DFT results

compound	symmetry	system	method	remark	result	experiment
orthorhombic Ga3SbNAs3	Pmm2, No. 25	-	r2SCAN	-	average volume per atom 21 Å^3/atom	-
tetragonal ordered Ba0.5Ca2.5GaO	I4/mmm, No. 139	-	AM05	doubtful: the cell and its end members may not have kept one structure	ΔH_mix relative to Ca3GaO (Pm-3m) and Ba3GaO (Pm-3m) 26.87 meV/atom	-
tetragonal ordered Cs0.25Rb0.75MgBi	I4mm, No. 107	-	MACE-MPA-0 (machine-learned potential)	-	isotropic shear modulus μ (Hill approximation) 11.07 GPa; polycrystalline Young's modulus (Hill) 27.58 GPa; frequency of the highest optical mode at Γ in the computed cell 220.1 cm^-1; ΔH_mix relative to CsMgBi (P4/nmm) and RbMgBi (P4/nmm) 2.030 meV/atom; Poisson's ratio from the Hill-averaged bulk and shear moduli 0.245; longitudinal acoustic velocity (polycrystalline average) 2.599 km s⁻¹	-
rhombohedral NaSbTe2	R3m, No. 160	-	OFR2	-	average electron effective mass 0.16 m_0	-
orthorhombic Mn-In-Ga compound Mn2InGa2	Cmmm, No. 65	-	r2SCAN	not the ground state; doubtful	bulk modulus 67 GPa	-
LaAg2Ga2	I4/mmm	-	HSE06	-	softest optical mode frequency at q = 0 (negative if unstable) 55.91 cm^-1	-
Cs2HgClBr3	Immm	+0.5% biaxial strain in the (100) plane	r2SCAN	-	ε(0) 10	-
orthorhombic W-Cu-Al compound W2CuAl	Pmmm, No. 47	in the unit cell of Ti2CuAl	LDA	-	average DOS within approximately ±0.2 eV of the Fermi level 0.616 states/eV per atom; mean magnitude of the group velocity on the Fermi surface 4.710 10⁵ m/s	-
rhombohedral hafnium sulfide HfS2	R-3m, No. 166	-	vdW-DF-C09	-	calculated E_gap 0.6 eV	HfS2 (1T octahedral layered, P-3m1): band gap = 1.96 eV
monoclinic ordered InBr0.5Cl0.5	Pm, No. 6	-	HSE06	-	frequency of the highest optical mode at Γ in the computed cell 128.9 cm^-1; ΔH_mix relative to InCl (Cmcm) and InBr (Cmcm) 5.736 meV/atom	-
tetragonal strontium chromium carbide SrCr2C2	I4/mmm, No. 139	(001) in-plane biaxial strain of +1%	PET-OMat-S (machine-learned potential)	-	softest optical mode frequency at q = 0 (negative if unstable) -39.03 cm^-1	-
tetragonal yttrium ruthenium silicide YRuSi	P4/nmm, No. 129	-	OFR2	-	average DOS within approximately ±0.2 eV of the Fermi level 0.633 states/eV per atom	-
In3BAl2Sb6	Pmm2	-	N12	-	calculated E_gap 0.0 eV	-
BaSr2ZrAl2O9	P-3m1	-0.5% biaxial strain in the (0001) plane	HSE06	-	average volume per atom 12 Å^3/atom	-
Pb3HgS2Te2	P3m1	-	r2SCAN	doubtful: the gap is so narrow that the bands may be inverted	average electron effective mass 0.19 m_0	-
monoclinic ordered ScOI0.25Br0.75	Cm, No. 8	-	rVV10	-	average volume per atom 21 Å^3/atom	-
tetragonal In4NPSb2	I-4, No. 82	-	r2SCAN	-	density ρ 5.831 g/cc; average distance from each atom to its closest neighbor 2.409 Å; cell length a 6.034 Å; unit-cell parameter c 11.70 Å; mean bond length at the Sb site for 4-fold coordination 2.827 Å	-
monoclinic Lu2B2O4SeS	Cm, No. 8	-	r2SCAN	-	average volume per atom 18 Å^3/atom	-
trigonal Pb5SnS5Te	P3m1, No. 156	(11-20) in-plane biaxial strain of -1%	rVV10	-	average volume per atom 29 Å^3/atom	-
orthorhombic In2GaBP4	Pmm2, No. 25	in the unit cell of In2GaBAs4	r2SCAN	-	calculated min. direct gap 0.543 eV	-
monoclinic aluminum selenide Al2Se3	Cc, No. 9	(001) in-plane biaxial strain of -2%	r2SCAN	-	softest optical mode frequency at q = 0 (negative if unstable) 57.28 cm^-1; mean electronic dielectric constant ε∞ 5.501; mean long-wavelength refractive index 2.345	-
trigonal HfSn4S6Se4	P3m1, No. 156	(0001) in-plane biaxial strain of -1.5%	PET-OMat-S+D3(BJ) (machine-learned potential)	-	energy difference ΔE with respect to the unstrained lattice 4.876 meV/atom; average in-plane stress (σxx + σyy)/2 (tensile > 0) -2.230 GPa	-
trigonal hafnium zirconium sulfide HfZr2S6	P-31m, No. 162	-	LDA	doubtful: it includes the strain energy of another functional's geometry	formation energy from the elements -1.7 eV per atom	-
CrB-type ScSi	Cmcm	at 7.5 GPa	PBEsol	-	calculated E_gap 0.0 eV	ScSi (Cmcm) at ambient pressure: band gap = 0 eV (metallic, no gap)